Simulation summary

crystal; symmetry; case; theory; remark; result; measured
CdZnGa4O8; F-43m, #216; under 20 GPa; DFT-PBEsol; -; calculated smallest valence-to-conduction band gap at the same k-point 2.567 eV; -
Na2Pt; P63/mmc; -; DFT-PBEsol; doubtful; crystallographic density D_x 6.452 g/cm³; -
Ba2ZrTiO6; Amm2; -; DFT-PBE; -; mean atomic volume 14.6 Å^3/atom; -
AlBNAs; R3m; -; PET-OMat-S (machine-learned potential); -; ΔE_f -0.58 eV/atom; -
Mg4Zn3O7; Imm2, #44; (010) plane strained biaxially by +2%; rigid-ion Morse (force field); -; mean atomic volume 9.6 Å^3/atom; -
ZrTiTe4; P-3m1; -; PBE+D3(BJ); -; ΔE_f -0.79 eV/atom; -
AuSb2GaTe5; P-3m1, #164; ordering with P-3m1 symmetry, 0% of pairs unlike; PET-OMat-S (machine-learned potential); doubtful: it includes the strain energy of another functional's geometry; ΔE_f -0.11 eV/atom; -
FePd; P63/mmc; -; SCAN; doubtful: it includes the strain energy of another functional's geometry; ΔE_f -0.07 eV/atom; -
chalcopyrite magnesium silicon arsenide; I-42d, #122; -; PBE0@PBE; -; calculated bandgap energy 2.37 eV; band gap 1.83 eV
Zr4SSe6Te; P3m1; -1% biaxial strain in the (0001) plane; PBE+D3(BJ); -; "cell parameter a 3.695 Å; c lattice constant 24.46 Å; crystallographic density D_x 5.734 g/cm³; ⟨d_NN⟩ 2.673 Å; minimum first-shell distance around S 2.553 Å; first-shell S bond distance (max.) 2.553 Å"; -
Ta5VN3; Cm; -; MACE-MPA-0 (machine-learned potential); -; mean atomic volume 13.1 Å^3/atom; -
Na6S5O; P3, #143; -1% [1-100] uniaxial strain; DFT-PBEsol; -; "cell parameter a 7.442 Å; c lattice constant 5.314 Å; crystallographic density D_x 2.033 g/cm³; ⟨d_NN⟩ 2.262 Å; minimum first-shell distance around O 1.717 Å; first-shell O bond distance (max.) 1.717 Å"; -
Si3GeN4SeO; P1; +0.75% biaxial strain in the (100) plane; PBE+D3(BJ); doubtful; directionally averaged hole effective mass (harmonic mean) 3.068 mₑ; -
Cu2InAlSe4; I-4, #82; -3% [100] uniaxial strain; PET-OMat-S (machine-learned potential); -; mean atomic volume 23.5 Å^3/atom; -
WMoN2; Pmm2; -0.5% biaxial strain in the (010) plane; PBE+SOC; -; "electronic DOS in a window of about ±0.2 eV centered on the Fermi energy 0.504 states/eV per atom; mean Fermi velocity ⟨v_F⟩ 5.529 10⁵ m/s"; -
B1 cesium iodide; -; (111)-plane biaxial strain: +3%, cell clamped out of plane; DFT-PBEsol; -; "min. optical phonon freq. at Γ (imag. as negative) 51.73 cm⁻¹; mean high-frequency relative permittivity 2.771; directionally averaged long-wavelength refractive index 1.665; birefringence (n_e − n_o) -0.006"; "unstrained CsI (CsCl structure, Pm-3m): refractive index 1.7876 (at 589 nm, 298 K); unstrained CsI (CsCl type, Pm-3m): electronic permittivity 3.09"
TiNb2MoN4; P3m1, #156; (11-20)-plane biaxial strain: +1%, cell clamped out of plane; DFT (r2SCAN); -; "⟨d_NN⟩ 2.190 Å; minimum first-shell distance around Ti 2.167 Å; first-shell Ti bond distance (max.) 2.195 Å"; -
NbZrVN3; Fmm2; -; DFT-PBE; -; net spin moment 0.00 μ_B/atom; -
CdHg5Te6; P31m, #157; -; LAK; -; mean atomic volume 38.0 Å^3/atom; -
Zr2WMoS8; Pm, #6; (001) plane strained biaxially by +3%; GFN1-xTB (tight binding); doubtful: it relaxed to a cell whose proportions differ from the given one's by over 8%; "electronic DOS in a window of about ±0.4 eV centered on the Fermi energy 0.577 states/eV per atom; energy difference ΔE with respect to the unstrained lattice 18.18 meV atom⁻¹; average of the two in-plane principal stresses (tension taken as positive) 4.816 GPa"; -
calcium hydride; Fm-3m, #225; under 3 GPa; AM05; -; calculated bandgap energy 0.00 eV; -
PdNi3; Cmmm, #65; -0.5% [001] uniaxial strain; DFT-PBE; -; net spin moment 0.59 μ_B/atom; unstrained Ni0.75Pd0.25 (alloy, Fm-3m): saturation moment per atom 0.59 μB
BaZnF4; Cmc21; +1% uniaxial strain along [100]; DFT-PBEsol; -; "energy difference ΔE with respect to the unstrained lattice 0.338 meV atom⁻¹; applied uniaxial stress (σ > 0 for tension) 0.761 GPa"; -
WAsBr; -; two-dimensional crystal, +1% in-plane biaxial strain; DFT (r2SCAN); doubtful; VBM depth below vacuum 6.05 eV; -